Relaxed structures from a DFT study of interstitial Fe in GaAs (F-43m)

They can include metastable forms and reference structures, such as a clean host or a free molecule. Learned potentials proposed many of the starting structures, and made any amorphous part.

A periodic cell (As27FeGa27, charge -1, atomic moments summing to 1.4 μB), relaxed in r2SCAN with forces of up to 0.26 eV/Å left:
55
Lattice="-8.502 0 8.502 0 8.502 8.502 -8.502 8.502 0" pbc="T T T"
Ga -5.649 2.825 2.825
Ga -8.426 5.691 2.8
As -4.24 4.259 4.241
As -7.04 7.133 4.228
As -9.915 9.901 4.237
Ga -8.465 2.835 5.642
Ga -2.826 2.825 5.65
Ga -8.55 8.435 5.643
Ga -5.65 5.696 5.654
Ga -5.911 11.247 5.91
As -4.225 7.133 7.046
As -7.057 4.258 7.063
As -9.954 7.01 7.061
As -12.742 9.9 7.058
As -9.908 12.748 7.059
As -7.204 9.778 7.207
Ga -2.792 5.692 8.432
Ga -8.485 0.035 8.487
Ga -5.639 2.832 8.468
Ga -8.496 5.649 8.503
Ga -14.173 5.694 8.522
Ga -11.335 8.475 8.48
Ga -8.539 11.35 8.539
Ga -5.64 8.438 8.554
As -12.693 12.77 9.82
As -9.924 4.246 9.93
As -12.76 7.121 9.935
As -9.906 9.879 9.91
As -4.23 9.903 9.918
As -15.571 9.958 9.906
As -7.059 12.748 9.908
As -9.88 15.587 9.887
As -7.053 7.008 9.961
Ga -11.329 5.694 11.328
Ga -8.477 8.474 11.337
Ga -16.987 11.349 11.35
Ga -11.279 11.384 11.281
Ga -14.112 14.057 11.335
Ga -11.31 16.963 11.316
Ga -14.114 8.613 11.357
As -7.055 9.901 12.745
As -9.821 12.771 12.694
As -12.736 15.556 12.741
As -9.937 7.123 12.761
As -12.76 10.123 12.758
As -15.635 12.774 12.8
Fe -13.133 12.638 13.13
Ga -11.357 8.617 14.115
Ga -11.328 14.059 14.123
Ga -8.523 5.695 14.171
Ga -14.149 16.971 14.152
As -9.902 9.96 15.573
As -12.807 12.774 15.632
As -15.587 15.604 15.587
Ga -11.346 11.355 16.985

A periodic cell (As27FeGa27, charge +1, atomic moments summing to 2.9 μB), relaxed in r2SCAN:
55
Lattice="-8.502 0 8.502 0 8.502 8.502 -8.502 8.502 0" pbc="T T T"
Ga -2.849 2.835 0.017
Ga -0.119 0.094 0.083
Ga -5.692 5.716 0.061
Ga -2.865 0.054 2.819
Ga -0.092 2.793 2.787
Ga -5.673 2.859 2.847
Ga -8.508 5.679 2.84
Ga -5.678 8.485 2.835
Ga -2.82 5.674 2.86
As -4.241 4.256 4.261
As -7.085 7.075 4.257
As -9.94 9.908 4.274
Ga -11.3 5.679 5.649
Ga -5.654 11.211 5.633
Ga -5.682 0.084 5.724
Ga -8.499 2.848 5.672
Ga -2.816 2.863 5.681
Ga -5.665 5.663 5.67
Ga -8.506 8.484 5.663
Ga -2.813 8.463 5.669
As -7.08 4.248 7.088
As -9.918 7.082 7.094
As -4.242 7.07 7.083
As -12.712 9.944 7.111
As -7.089 9.892 7.084
As -9.869 12.758 7.091
Ga -5.67 2.836 8.502
Ga -8.494 5.663 8.495
Ga -11.316 8.506 8.516
Ga -5.664 8.481 8.49
Ga -8.482 11.327 8.508
Ga -11.314 14.166 8.482
As -9.939 4.271 9.904
As -12.724 7.096 9.938
As -7.08 7.077 9.914
As -15.583 9.927 9.935
As -9.888 9.909 9.928
As -4.294 9.936 9.909
As -12.703 12.723 9.89
As -7.094 12.764 9.927
As -9.96 15.586 9.951
Ga -5.631 5.634 11.248
Ga -8.48 8.491 11.348
Ga -11.312 11.317 11.333
As -12.709 9.866 12.729
As -15.539 12.646 12.661
As -9.915 12.747 12.746
As -9.871 7.065 12.77
As -7.087 9.934 12.755
As -12.776 15.594 12.76
Fe -14.362 14.101 14.159
Ga -16.947 14.185 14.215
As -9.954 9.949 15.566
As -12.795 12.754 15.557
As -15.61 15.711 15.696

A periodic cell (As27FeGa27, charge +1, net moment 3 μB), relaxed in HSE06 with forces of up to 0.11 eV/Å left:
55
Lattice="-8.502 0 8.502 0 8.502 8.502 -8.502 8.502 0" pbc="T T T"
Ga -0.012 0.023 0.009
Ga -2.836 2.842 0.014
Ga -5.695 5.697 0.009
Ga -2.832 0.022 2.833
Ga -0.016 2.841 2.836
Ga -5.677 2.857 2.847
Ga -8.508 5.702 2.828
Ga -2.854 5.688 2.851
As -4.263 4.27 4.263
As -7.081 7.105 4.251
As -9.934 9.94 4.262
Ga -8.531 8.493 5.645
Ga -5.691 0.022 5.692
Ga -8.506 2.839 5.692
Ga -2.849 2.856 5.676
Ga -11.302 5.73 5.715
Ga -5.674 5.689 5.673
Ga -0.015 5.697 5.693
Ga -5.81 11.286 5.801
As -7.083 4.265 7.087
As -9.905 7.104 7.13
As -4.251 7.105 7.084
As -12.765 9.94 7.092
As -9.931 12.769 7.095
As -7.155 9.849 7.159
Ga -5.689 2.838 8.508
Ga -8.509 5.642 8.519
Ga -2.829 5.7 8.506
Ga -11.385 8.497 8.504
Ga -5.642 8.493 8.534
Ga -8.518 11.366 8.519
As -9.942 4.265 9.943
As -12.779 7.101 9.943
As -7.117 7.103 9.914
As -15.604 9.941 9.926
As -9.883 9.858 9.888
As -4.258 9.942 9.937
As -12.75 12.761 9.914
As -7.094 12.773 9.931
As -9.926 15.613 9.925
Ga -11.236 11.305 11.236
Ga -5.705 5.716 11.315
Ga -14.183 8.55 11.345
Ga -8.498 8.496 11.387
As -9.943 7.102 12.777
As -7.088 9.941 12.768
As -12.769 9.995 12.774
Fe -12.742 12.68 12.797
As -15.606 12.758 12.779
As -9.908 12.76 12.754
As -12.763 15.62 12.766
Ga -11.346 8.547 14.183
As -9.927 9.941 15.603
As -12.781 12.754 15.603
As -15.603 15.612 15.601

A periodic cell (As27FeGa27, net moment 2 μB), relaxed in HSE06:
55
Lattice="-8.502 0 8.502 0 8.502 8.502 -8.502 8.502 0" pbc="T T T"
Ga -0.001 0.003 0.002
Ga -5.669 2.833 2.835
Ga -2.834 5.667 2.836
Ga -11.329 8.502 2.833
Ga -5.672 8.503 2.833
Ga -8.493 11.329 2.837
As -7.083 7.077 4.242
As -9.917 9.921 4.25
As -4.25 4.249 4.253
Ga -11.316 5.701 5.693
Ga -5.667 5.667 5.669
Ga -14.174 8.501 5.674
Ga -8.503 8.493 5.652
Ga -2.83 8.503 5.673
Ga -11.335 11.335 5.671
Ga -5.705 11.3 5.707
Ga -8.491 14.167 5.679
As -7.08 4.24 7.082
As -9.904 7.093 7.103
As -4.239 7.077 7.085
As -12.757 9.92 7.086
As -7.102 9.891 7.107
As -9.917 12.755 7.085
Ga -8.501 5.644 8.505
Ga -11.355 8.493 8.504
Ga -5.648 8.492 8.506
Ga -14.169 11.329 8.508
Ga -8.502 11.347 8.505
Ga -2.834 11.33 8.498
Ga -11.324 14.167 8.509
Ga -5.678 14.168 8.497
As -9.922 4.239 9.928
As -12.764 7.077 9.923
As -7.098 7.092 9.909
As -15.586 9.917 9.92
As -9.901 9.893 9.906
As -4.245 9.92 9.923
As -12.75 12.759 9.905
As -7.085 12.756 9.923
As -9.916 15.592 9.919
Ga -5.687 5.698 11.316
Ga -11.306 11.303 11.302
Ga -8.512 14.168 11.33
Ga -8.501 8.493 11.358
As -9.919 7.076 12.768
As -12.754 9.907 12.755
As -7.084 9.921 12.761
As -15.598 12.758 12.758
Fe -12.766 12.787 12.758
As -9.911 12.758 12.752
As -12.752 15.613 12.754
Ga -8.51 11.331 14.17
As -9.919 9.918 15.589
As -12.757 12.758 15.602
As -15.589 15.594 15.592

A periodic cell (As27FeGa27, charge -2, net moment 2 μB), relaxed in HSE06 with forces of up to 0.11 eV/Å left:
55
Lattice="-8.502 0 8.502 0 8.502 8.502 -8.502 8.502 0" pbc="T T T"
Ga -2.816 0.04 2.822
As -4.246 4.265 4.241
As -7.084 7.126 4.217
As -9.89 9.923 4.238
Ga -5.649 0.031 5.635
Ga -5.674 5.701 5.646
Ga -2.824 2.831 5.65
Ga -8.551 8.448 5.668
Ga -5.842 11.144 5.935
As -4.253 7.157 7.029
As -9.882 12.754 7.038
As -7.103 4.275 7.051
As -9.938 7.021 7.085
As -12.735 9.903 7.065
As -7.212 9.751 7.263
Ga -5.647 2.85 8.416
Ga -2.793 5.705 8.353
Ga -8.501 0.046 8.48
Ga -11.335 2.868 8.493
Ga -14.19 5.722 8.507
Ga -8.467 5.679 8.546
Ga -11.306 8.493 8.495
Ga -8.559 11.323 8.545
Ga -5.652 8.397 8.607
As -12.681 12.783 9.692
As -9.895 4.239 9.941
As -12.748 7.109 9.925
As -4.247 9.936 9.905
As -15.572 9.974 9.888
As -7.087 12.766 9.896
As -9.924 15.61 9.872
As -9.925 9.904 9.952
As -6.978 6.936 10.056
Ga -11.315 5.688 11.332
Ga -8.463 8.449 11.305
Ga -14.152 8.56 11.313
Ga -5.675 11.343 11.328
Ga -11.423 11.435 11.29
Ga -8.496 14.192 11.3
Ga -16.95 11.363 11.381
Ga -13.913 13.952 11.435
As -7.098 9.921 12.736
As -12.752 9.977 12.7
As -9.913 12.786 12.699
As -12.724 15.67 12.741
As -9.907 7.107 12.76
As -15.593 12.735 12.844
Fe -13.007 12.47 13.161
Ga -11.347 8.568 14.097
Ga -8.515 11.373 14.113
Ga -11.386 14.144 14.127
Ga -8.49 5.67 14.155
As -9.922 9.963 15.553
As -15.593 15.63 15.563
As -12.778 12.806 15.674

A periodic cell (As27FeGa27, charge -1, net moment 1 μB), relaxed in HSE06 with forces of up to 0.14 eV/Å left:
55
Lattice="-8.502 0 8.502 0 8.502 8.502 -8.502 8.502 0" pbc="T T T"
Ga -0.183 0.098 0.155
Ga -2.794 0.018 2.797
Ga -8.486 5.643 2.842
As -7.075 7.084 4.239
As -9.897 9.946 4.243
As -4.245 4.253 4.253
Ga -11.239 5.649 5.592
Ga -5.665 5.662 5.664
Ga -8.485 8.517 5.654
Ga -11.351 11.31 5.671
Ga -8.494 14.254 5.838
As -12.779 9.835 7.007
As -7.075 4.231 7.078
As -9.9 7.091 7.062
As -4.244 7.084 7.081
As -7.072 9.934 7.074
As -9.939 12.735 7.084
Ga -14.174 11.255 8.447
Ga -11.383 2.926 8.485
Ga -2.846 5.635 8.481
Ga -8.478 5.685 8.485
Ga -11.357 8.482 8.474
Ga -5.659 8.514 8.495
Ga -8.507 11.335 8.5
Ga -5.795 14.178 8.529
As -12.722 12.67 9.843
As -9.917 4.302 9.913
As -12.771 7.059 9.9
As -7.056 7.084 9.917
As -9.895 9.861 9.899
As -4.24 9.944 9.902
As -15.619 9.969 9.963
As -7.091 12.719 9.952
As -9.96 15.535 9.951
Ga -14.084 14.128 11.241
Ga -14.174 8.499 11.307
Ga -11.301 11.299 11.302
Ga -8.499 2.92 11.368
Ga -11.331 5.706 11.354
Ga -8.472 8.485 11.362
Ga -5.663 11.307 11.359
As -12.722 9.89 12.725
As -9.859 12.686 12.726
As -15.471 12.8 12.725
As -12.656 15.552 12.653
As -9.884 7.073 12.799
As -7.019 9.851 12.782
Ga -14.142 11.301 14.125
Ga -14.153 16.792 14.129
Ga -11.32 8.5 14.172
Ga -8.455 11.275 14.168
Fe -14.629 14.216 14.538
As -12.761 12.845 15.477
As -9.972 9.979 15.6
As -15.656 15.892 15.821

A periodic cell (As27FeGa27, charge +2, net moment 4 μB), relaxed in DD-RSH-CAM with forces of up to 0.12 eV/Å left:
55
Lattice="-8.502 0 8.502 0 8.502 8.502 -8.502 8.502 0" pbc="T T T"
Ga -2.797 2.799 0.017
Ga -8.475 8.48 0.021
Ga -5.545 2.802 2.833
Ga -2.793 5.613 2.835
Ga -8.474 5.729 2.841
Ga -11.294 8.477 2.838
Ga -5.654 8.477 2.837
Ga -8.478 11.294 2.839
As -4.212 4.231 4.276
As -7.039 7.062 4.276
As -9.887 9.881 4.251
Ga -5.635 5.638 5.68
Ga -11.397 5.724 5.749
Ga -14.087 8.417 5.732
Ga -8.478 8.476 5.66
Ga -2.81 8.461 5.674
Ga -11.289 11.296 5.655
Ga -5.655 11.298 5.661
Ga -8.471 14.111 5.655
Ga -8.482 2.804 5.772
As -7.038 4.232 7.105
As -9.86 7.051 7.096
As -4.224 7.055 7.09
As -12.73 9.927 7.084
As -7.043 9.863 7.077
As -9.909 12.734 7.081
Ga -14.072 5.723 8.421
Ga -11.389 8.408 8.429
Ga -8.468 11.302 8.409
Ga -8.482 5.612 8.523
Ga -5.64 8.459 8.504
Ga -14.16 11.295 8.526
Ga -11.318 14.141 8.499
As -9.889 4.204 9.929
As -7.044 7.031 9.909
As -9.927 9.823 9.889
As -15.565 9.885 9.933
As -4.212 9.864 9.907
As -12.736 12.732 9.907
As -6.998 12.756 9.879
As -9.909 15.559 9.905
As -12.722 7.05 9.957
Ga -8.474 8.367 11.342
Ga -11.406 11.303 11.349
Fe -8.51 11.349 11.309
Ga -14.159 14.113 11.343
As -12.736 15.559 12.72
As -9.906 7.031 12.774
As -12.741 9.865 12.775
As -7.03 9.851 12.787
As -15.563 12.703 12.751
As -9.939 12.757 12.819
As -9.909 9.865 15.606
As -12.729 12.689 15.592
As -15.603 15.557 15.582

A periodic cell (As27FeGa27, charge +1, net moment 3 μB), relaxed in DD-RSH-CAM with forces of up to 0.16 eV/Å left:
55
Lattice="-8.502 0 8.502 0 8.502 8.502 -8.502 8.502 0" pbc="T T T"
Ga -0.012 0.022 0.009
Ga -2.836 2.843 0.013
Ga -5.694 5.697 0.009
Ga -2.832 0.022 2.833
Ga -0.015 2.841 2.836
Ga -5.677 2.858 2.847
Ga -8.508 5.702 2.829
Ga -2.854 5.688 2.852
As -7.08 7.105 4.25
As -4.263 4.27 4.263
As -9.935 9.942 4.262
Ga -8.532 8.492 5.642
Ga -5.691 0.023 5.692
Ga -8.506 2.839 5.692
Ga -2.849 2.857 5.676
Ga -11.294 5.739 5.722
Ga -5.673 5.689 5.673
Ga -0.014 5.696 5.692
Ga -5.816 11.275 5.807
As -7.082 4.265 7.086
As -9.897 7.11 7.138
As -4.25 7.104 7.083
As -12.765 9.942 7.091
As -9.93 12.77 7.095
As -7.163 9.84 7.166
Ga -5.689 2.839 8.508
Ga -8.509 5.639 8.519
Ga -2.83 5.7 8.506
Ga -11.388 8.497 8.504
Ga -5.639 8.493 8.535
Ga -8.519 11.367 8.52
As -9.943 4.265 9.944
As -12.781 7.1 9.944
As -7.125 7.11 9.907
As -9.877 9.85 9.882
As -15.603 9.94 9.926
As -4.258 9.944 9.938
As -12.751 12.761 9.915
As -7.094 12.773 9.931
As -9.926 15.612 9.925
Ga -11.23 11.295 11.231
Ga -5.713 5.726 11.306
Ga -14.182 8.55 11.346
Ga -8.498 8.496 11.39
As -9.945 7.101 12.778
As -7.088 9.943 12.768
As -12.77 9.992 12.773
Fe -12.743 12.686 12.796
As -15.603 12.758 12.778
As -9.909 12.761 12.754
As -12.763 15.622 12.766
Ga -11.347 8.547 14.182
As -9.928 9.941 15.602
As -12.78 12.754 15.602
As -15.603 15.611 15.6

A periodic cell (As27FeGa27, charge -2, net moment 2 μB), relaxed in DD-RSH-CAM with forces of up to 0.14 eV/Å left:
55
Lattice="-8.502 0 8.502 0 8.502 8.502 -8.502 8.502 0" pbc="T T T"
Ga -8.49 5.69 2.83
As -4.267 4.3 4.22
As -7.098 7.148 4.236
As -9.939 9.957 4.202
Ga -2.837 2.877 5.632
Ga -11.297 5.706 5.678
Ga -5.677 5.712 5.652
Ga -8.516 8.564 5.651
Ga -4.801 10.434 6.547
As -12.772 9.954 7.037
As -7.098 4.282 7.058
As -9.91 7.127 7.061
As -4.289 7.148 7.068
As -7.168 9.95 7.107
As -9.952 12.826 7.054
Ga -5.687 2.848 8.484
Ga -14.199 5.714 8.497
Ga -8.541 5.668 8.489
Ga -2.877 5.722 8.484
Ga -11.366 8.523 8.457
Ga -5.777 8.496 8.523
Ga -8.531 11.401 8.462
As -9.895 9.929 9.834
As -9.928 4.249 9.914
As -7.136 7.047 9.945
As -12.769 7.119 9.894
As -4.293 9.938 9.892
As -15.613 9.959 9.906
As -12.804 12.798 9.906
As -7.102 12.797 9.898
As -9.932 15.617 9.908
Ga -11.292 11.322 11.213
Ga -11.333 5.7 11.297
Ga -14.172 8.539 11.305
Ga -8.528 8.51 11.318
Ga -2.874 8.515 11.309
Ga -5.679 11.359 11.315
Ga -8.457 2.916 11.366
Ga -5.82 5.6 11.397
As -12.67 9.905 12.625
As -9.885 7.06 12.733
As -7.092 9.938 12.725
As -9.927 12.765 12.715
As -12.788 15.579 12.714
Fe -12.963 12.498 13.027
As -15.501 12.559 12.953
Ga -11.308 8.499 14.119
Ga -5.68 8.491 14.145
Ga -8.493 11.338 14.146
Ga -16.945 14.134 14.108
As -9.92 9.941 15.553
As -12.75 12.864 15.622
As -15.62 15.614 15.564
Ga -8.512 8.524 16.987
Ga -11.349 11.345 16.978

A periodic cell (As27FeGa27, charge -1, net moment 1 μB), relaxed in DD-RSH-CAM with forces of up to 0.13 eV/Å left:
55
Lattice="-8.502 0 8.502 0 8.502 8.502 -8.502 8.502 0" pbc="T T T"
Ga -0.217 0.1 0.123
Ga -0.044 2.851 2.806
Ga -8.481 5.65 2.84
Ga -5.675 2.805 2.875
As -7.087 7.096 4.249
As -9.925 9.936 4.239
As -4.242 4.258 4.25
Ga -11.219 5.636 5.604
Ga -2.829 2.842 5.673
Ga -5.669 5.669 5.662
Ga -14.089 8.367 5.735
Ga -8.492 8.532 5.659
Ga -8.49 14.222 5.844
As -7.083 4.246 7.079
As -9.9 7.101 7.063
As -4.259 7.096 7.083
As -12.724 9.9 7.067
As -7.067 9.958 7.06
As -9.927 12.744 7.112
Ga -5.685 2.782 8.467
Ga -11.368 2.89 8.507
Ga -8.489 5.69 8.488
Ga -2.857 5.651 8.487
Ga -11.333 8.486 8.501
Ga -5.67 8.531 8.489
Ga -8.486 11.344 8.515
Ga -5.789 14.166 8.498
As -9.934 4.306 9.911
As -12.773 7.055 9.881
As -7.062 7.096 9.912
As -15.627 9.937 9.933
As -9.884 9.877 9.925
As -4.258 9.951 9.912
As -12.728 12.69 9.863
As -7.081 12.734 9.96
As -9.962 15.543 9.952
Ga -5.596 5.644 11.238
Ga -14.186 8.481 11.29
Ga -2.82 8.51 11.291
Ga -11.306 11.308 11.314
Ga -11.337 5.713 11.355
Ga -8.463 8.488 11.379
As -15.539 12.752 12.649
As -12.733 9.874 12.701
As -9.849 12.694 12.723
As -12.682 15.56 12.705
As -9.875 7.067 12.805
As -7.004 9.834 12.816
Ga -14.132 11.288 14.103
Ga -11.33 8.495 14.162
Ga -8.457 11.277 14.172
Fe -14.524 14.131 14.399
As -12.703 12.786 15.487
As -9.991 9.983 15.583
As -15.673 15.859 15.806

A periodic cell (As27FeGa27, charge -1, net moment 3 μB), relaxed in DD-RSH-CAM with forces of up to 0.10 eV/Å left:
55
Lattice="-8.502 0 8.502 0 8.502 8.502 -8.502 8.502 0" pbc="T T T"
Ga -2.878 2.858 0.036
Ga -0.181 0.138 0.154
Ga -0.073 2.842 2.833
Ga -8.486 5.656 2.833
Ga -11.293 8.487 2.815
Ga -5.674 2.81 2.868
As -7.081 7.097 4.239
As -4.242 4.255 4.254
As -9.933 9.932 4.261
Ga -11.218 5.633 5.618
Ga -5.666 5.673 5.659
Ga -8.48 8.53 5.659
Ga -11.35 11.325 5.687
Ga -8.501 14.217 5.815
As -7.074 4.248 7.077
As -9.885 7.101 7.063
As -4.251 7.098 7.081
As -12.768 9.868 7.052
As -7.054 9.96 7.057
As -9.933 12.744 7.112
Ga -8.482 5.68 8.491
Ga -2.84 5.662 8.489
Ga -11.335 8.482 8.481
Ga -5.666 8.528 8.491
Ga -14.176 11.291 8.47
Ga -8.485 11.337 8.502
Ga -5.786 14.187 8.52
As -9.939 4.303 9.912
As -12.765 7.066 9.89
As -7.054 7.091 9.909
As -9.891 9.875 9.904
As -4.256 9.923 9.943
As -12.713 12.703 9.865
As -7.088 12.738 9.949
As -9.94 15.567 9.94
As -15.61 9.974 9.958
Ga -14.104 14.132 11.243
Ga -14.18 8.49 11.295
Ga -11.299 11.306 11.308
Ga -11.335 5.705 11.355
Ga -8.467 8.484 11.354
As -15.542 12.744 12.634
As -12.72 9.881 12.709
As -9.863 12.708 12.723
As -12.686 15.555 12.706
As -9.874 7.072 12.79
As -7.041 9.866 12.786
Ga -14.128 11.3 14.102
Ga -11.317 8.492 14.168
Ga -8.466 11.293 14.175
Ga -14.172 16.865 14.176
Fe -14.503 14.088 14.389
As -12.695 12.788 15.52
As -9.98 9.984 15.588
As -15.695 15.859 15.79

A periodic cell (As27FeGa27, charge +1, net moment 3 μB), relaxed in HSE06 with forces of up to 0.11 eV/Å left:
55
Lattice="-8.502 0 8.502 0 8.502 8.502 -8.502 8.502 0" pbc="T T T"
Ga -2.837 0.025 2.837
Ga -5.653 2.839 2.831
Ga -8.458 5.732 2.869
As -4.233 4.265 4.233
As -9.902 9.939 4.235
As -7.047 7.102 4.262
Ga -8.519 8.498 5.64
Ga -5.656 0.019 5.657
Ga -8.478 2.837 5.669
Ga -2.832 2.837 5.651
Ga -5.652 5.649 5.659
Ga -11.346 5.7 5.669
As -7.015 9.86 7.02
As -7.077 4.268 7.081
As -9.909 7.104 7.082
As -4.252 7.102 7.055
As -12.747 9.94 7.07
As -9.892 12.756 7.066
Ga -8.372 11.281 8.367
Ga -8.477 0.024 8.478
Ga -5.666 2.836 8.481
Ga -11.322 2.857 8.493
Ga -14.158 5.697 8.475
Ga -8.494 5.686 8.494
Ga -2.858 5.721 8.464
Ga -11.329 8.539 8.485
Ga -5.637 8.496 8.523
As -9.907 4.272 9.909
As -12.734 7.103 9.902
As -7.081 7.103 9.912
As -15.579 9.937 9.912
As -4.234 9.941 9.905
As -9.898 9.983 9.9
Fe -9.879 12.689 9.924
As -12.764 12.765 9.916
As -7.068 12.756 9.893
As -9.907 15.626 9.909
Ga -8.492 2.856 11.321
Ga -11.322 5.687 11.321
Ga -5.667 5.699 11.344
Ga -14.169 8.501 11.295
Ga -8.485 8.54 11.328
Ga -11.426 11.313 11.425
As -9.901 7.102 12.733
As -7.068 9.94 12.749
As -15.577 12.764 12.744
As -12.745 15.61 12.746
As -12.77 9.87 12.776
As -9.917 12.764 12.772
Ga -14.15 11.362 14.149
Ga -8.476 5.697 14.154
Ga -11.29 8.5 14.171
As -9.909 9.938 15.583
As -12.746 12.763 15.579
As -15.573 15.611 15.572

A periodic cell (As27FeGa27, net moment 2 μB), relaxed in DD-RSH-CAM:
55
Lattice="-8.502 0 8.502 0 8.502 8.502 -8.502 8.502 0" pbc="T T T"
Ga -5.669 2.837 2.836
Ga -2.831 5.669 2.841
Ga -11.327 8.502 2.828
Ga -8.488 11.333 2.854
As -7.082 7.081 4.246
As -9.92 9.919 4.244
As -4.25 4.253 4.255
Ga -8.512 8.49 5.642
Ga -11.285 5.727 5.723
Ga -5.664 5.671 5.672
Ga -14.176 8.501 5.675
Ga -2.827 8.5 5.676
Ga -5.744 11.247 5.748
Ga -11.337 11.328 5.67
Ga -8.496 14.147 5.685
As -7.076 4.241 7.083
As -9.887 7.103 7.121
As -4.236 7.081 7.085
As -12.762 9.917 7.086
As -7.136 9.87 7.129
As -9.923 12.754 7.078
Ga -8.5 5.627 8.509
Ga -16.995 8.508 8.51
Ga -11.364 8.491 8.498
Ga -5.636 8.491 8.503
Ga -14.156 11.335 8.513
Ga -2.826 11.326 8.502
Ga -8.508 11.352 8.5
Ga -11.321 14.151 8.5
Ga -5.682 14.181 8.499
As -9.921 4.238 9.933
As -12.759 7.079 9.926
As -7.122 7.116 9.887
As -15.582 9.928 9.925
As -9.884 9.876 9.877
As -4.247 9.926 9.921
As -12.746 12.778 9.908
As -7.086 12.759 9.921
As -9.917 15.593 9.908
Ga -5.719 5.742 11.277
Ga -14.173 8.507 11.334
Ga -11.272 11.257 11.265
Ga -8.507 14.181 11.324
Ga -8.507 8.492 11.37
As -9.912 12.751 12.748
As -12.753 15.619 12.75
As -9.917 7.076 12.772
As -12.749 9.923 12.757
As -7.086 9.925 12.758
As -15.591 12.774 12.761
Fe -12.774 12.767 12.752
Ga -8.505 11.326 14.179
As -9.915 9.915 15.592
As -12.76 12.752 15.598
As -15.596 15.593 15.589

A periodic cell (As27FeGa27, net moment 4 μB), relaxed in DD-RSH-CAM:
55
Lattice="-8.502 0 8.502 0 8.502 8.502 -8.502 8.502 0" pbc="T T T"
Ga -0.002 0.003 0.002
Ga -2.824 0.017 2.821
Ga -5.669 2.838 2.834
Ga -8.494 5.678 2.822
As -7.079 7.096 4.248
As -9.916 9.93 4.246
As -4.249 4.256 4.252
Ga -8.527 8.483 5.648
Ga -5.675 0.01 5.675
Ga -8.503 2.832 5.67
Ga -2.835 2.834 5.668
Ga -11.273 5.724 5.706
Ga -5.668 5.674 5.667
Ga -5.782 11.182 5.805
As -7.081 4.247 7.083
As -9.895 7.101 7.124
As -4.249 7.098 7.076
As -12.758 9.923 7.085
As -9.917 12.761 7.075
As -7.192 9.827 7.189
Ga -8.498 5.634 8.509
Ga -2.826 5.678 8.486
Ga -11.358 8.497 8.497
Ga -5.646 8.479 8.526
Ga -14.171 11.333 8.504
Ga -8.524 11.348 8.516
As -9.919 4.245 9.926
As -12.757 7.087 9.923
As -7.108 7.09 9.912
As -15.586 9.92 9.918
As -9.867 9.863 9.872
As -4.249 9.931 9.912
As -12.734 12.751 9.895
As -7.08 12.759 9.913
As -9.92 15.59 9.915
Ga -11.334 5.673 11.337
Ga -5.688 5.712 11.288
Ga -14.159 8.521 11.342
Ga -16.985 11.341 11.343
Ga -11.259 11.264 11.262
Ga -8.495 8.49 11.361
As -9.899 12.754 12.742
As -9.919 7.086 12.76
As -7.084 9.923 12.756
As -12.762 9.974 12.769
As -15.558 12.725 12.791
Fe -12.773 12.742 12.776
As -12.745 15.629 12.755
Ga -11.34 8.518 14.159
Ga -16.993 14.168 14.17
As -9.917 9.921 15.587
As -12.776 12.738 15.562
As -15.592 15.596 15.588
Ga -11.337 11.344 16.99
Ga -14.171 14.175 16.991

A periodic cell (As27FeGa27, charge +2, net moment 4 μB), relaxed in DD-RSH-CAM:
55
Lattice="-8.502 0 8.502 0 8.502 8.502 -8.502 8.502 0" pbc="T T T"
Ga -2.825 2.802 0.128
Ga -5.733 5.705 0.086
Ga -8.449 8.424 0.077
Ga -8.438 5.705 2.788
Ga -5.73 8.415 2.792
Ga -5.652 2.8 2.871
Ga -2.836 5.617 2.877
Ga -11.327 8.478 2.869
Ga -8.512 11.293 2.873
As -4.241 4.205 4.282
As -7.076 7.048 4.301
As -9.917 9.884 4.282
Ga -8.396 2.802 5.698
Ga -5.646 5.617 5.688
Ga -11.331 5.734 5.694
Ga -2.828 8.367 5.696
Ga -14.156 8.477 5.696
Ga -8.508 8.477 5.69
Ga -11.332 11.293 5.696
Ga -5.763 11.304 5.692
Ga -8.512 14.119 5.697
As -7.061 4.236 7.129
As -4.259 7.033 7.126
As -9.893 7.061 7.131
As -12.747 9.881 7.108
As -7.09 9.867 7.127
As -9.916 12.709 7.105
Ga -8.489 5.635 8.537
Ga -11.334 8.477 8.517
Ga -5.663 8.46 8.531
Ga -14.15 11.296 8.513
Ga -8.51 11.3 8.515
Ga -11.327 14.116 8.511
As -12.723 7.05 9.948
As -7.079 7.054 9.946
As -15.585 9.913 9.939
As -9.898 9.866 9.936
As -12.768 12.738 9.929
As -7.081 12.694 9.943
As -9.942 15.554 9.934
As -9.896 4.235 9.966
As -4.26 9.869 9.958
Ga -11.332 11.307 11.26
Ga -8.493 8.459 11.363
Ga -14.173 14.14 11.357
As -9.866 12.743 12.748
As -9.901 7.033 12.765
As -12.775 9.832 12.75
As -7.067 9.87 12.764
As -15.6 12.734 12.761
As -12.765 15.566 12.759
Fe -11.358 11.342 14.167
As -9.891 9.855 15.636
As -15.593 15.557 15.588
As -12.78 12.742 15.661
